Calculated properties

Formula	Space group	System	Theory	Remark	Result	lab value
wurtzite GaN	-	defect pair of a Ca substitutional on Ga and a Ga monovacancy	HSE06 hybrid DFT	the host may rearrange around Ca_Ga–v_Ga(-1); Ca_Ga–v_Ga can rearrange into a lower defect	net spin moment (charge -1) 1 μB	-
monoclinic CoInCl6	C2, No. 5	-	r2SCAN+U+rVV10	-	nearest neighbours (Co–Cl) 2.26 Å; nearest neighbours (In–Cl) 2.51 Å	-
LaVOSe2	C2/m	-	r2SCAN meta-GGA	-	volume 19 Å³ per atom	volume 19.20 Å³/atom (293 K, diffraction)
wurtzite AlN	-	interstitial Na (Na_i) diffusion, q = +1	RPA+ on r2SCAN's orbitals	r2SCAN's barrier changed by +0.40 eV from the smaller supercell to the larger, so it may not be converged in the cell's size; this method missed its lab check	migration barrier (within the (0 0 1) plane) 1.58 eV	-
triclinic ZnVSF5	P-1, No. 2	(100)-oriented surface, terminated by a half-occupied layer of F over a half-occupied layer of F, a half-occupied layer of V, a half-occupied layer of F, F, a half-occupied layer of F and S	r2SCAN meta-GGA	-	surface energy 0.3 J/m²	-
rhombohedral RbSmO2	R-3m, No. 166	Mg substitutional on Sm	r2SCAN with HSE06 band edges	further charges may be stable	unpaired electrons outside 4f shells (charge +2) 1; unpaired electrons outside 4f shells (charge 0) 1; unpaired electrons outside 4f shells (charge -1) 0.00	-
tetragonal La2MoO6	I41/acd, No. 142	(116)-oriented surface, terminated by O over 2 O	r2SCAN meta-GGA	-	surface energy 0.6 J/m²	-
monoclinic PdSeO4	C2/c, No. 15	Nd substitutional on Pd, Δμ from equilibrium with the host's decomposition products	r2SCAN with HSE06 band edges	-	formation energy with Fermi level at valence band top (charge +1) -0.61 eV; formation energy with Fermi level at valence band top (charge 0) 1.56 eV; formation energy with Fermi level at valence band top (charge -1) 3.06 eV	-